Simulation summary

Within r²SCAN+rVV10, rhombohedral WTe₂ [R3̄m] is found to have a V/N of 26.1 Å³/atom.

Within r²SCAN+U, tetragonal MnRhO₄ [I4₁md] is found to have a V/N of 9.9 Å³/atom.

Within r2SCAN, LiBa4CeCd4P7 [R3m] is found to have a V/N of 26.4 Å³/atom.

In the lab, Ni3Sn (Pm-3m) shows a volume of 13.03 Å³/atom (diffraction). Within PBEsol, L12 Ni₃Sn is found to have a V/N of 12.4 Å³/atom.

Within r²SCAN+rVV10, orthorhombic WMoTeSe₃ [Pmn2₁] is found to have a V/N of 21.9 Å³/atom.

Within r2SCAN, orthorhombic RbTlAl₂O₄ [Pbca] is found to have a V/N of 15.5 Å³/atom.

LaRuSi3 [Cmmm] was studied in r2SCAN, where its V/N equals 19.4 Å³/atom.

Measurements on BaPbO3 (C2/m) find a volume of 15.47 Å³/atom (diffraction). Within r2SCAN, cubic BaPbO₃ [Pm3̄m] is found to have a V/N of 15.8 Å³/atom.

Within r2SCAN, ScNiAl2 [P4/mmm] is found to have a V/N of 15.3 Å³/atom.

La2Fe2Si2N [C2/m] was studied in r2SCAN, where its V/N equals 18.2 Å³/atom.

Within r²SCAN+rVV10, rhombohedral CaPb₄Se₅ [R3̄m] is found to have a V/N of 28.4 Å³/atom.

Within r2SCAN, orthorhombic V₅B₆ [Cmmm] is found to have a V/N of 8.6 Å³/atom.

W2Re4Ir [Cmcm] was studied in r2SCAN, where its V/N equals 15.0 Å³/atom.

Within HSE06, ScSbO3 [R-3] is found to have a V/N of 18.9 Å³/atom.

Within r²SCAN+U, triclinic AlW₃O₈ [P1̄] is found to have a V/N of 10.7 Å³/atom.

InAlO3 [Pnma] was studied in r2SCAN, where its V/N equals 9.8 Å³/atom.

Within r2SCAN, tetragonal LaAg₄Cd₇ [I4₁/a] is found to have a V/N of 21.3 Å³/atom.

Within r²SCAN+U, NaCu3O2 [R-3m] is found to have a V/N of 14.5 Å³/atom.

Within r2SCAN, trigonal MgHf₂RhPt₂Sb₃ [P3m1] is found to have a V/N of 21.0 Å³/atom.

tetragonal Li₁₉Cu₂Zn₃Si₈ [P4̄] was studied in r2SCAN, where its V/N equals 13.5 Å³/atom.

Within r2SCAN, monoclinic Ba₄ZrAs₄ [P2₁/c] is found to have a V/N of 36.8 Å³/atom.

Within r2SCAN, tetragonal Ba₂MoO₅ [I4cm] is found to have a V/N of 17.9 Å³/atom.

CdAl2SiN4 [Cmc21] was studied in r²SCAN+rVV10, where its V/N equals 11.1 Å³/atom.

When AlAs (F-43m) is measured, the volume is 22.67 Å³/atom (diffraction). Within r2SCAN, 6H-AlAs [P6₃mc] is found to have a V/N of 22.9 Å³/atom.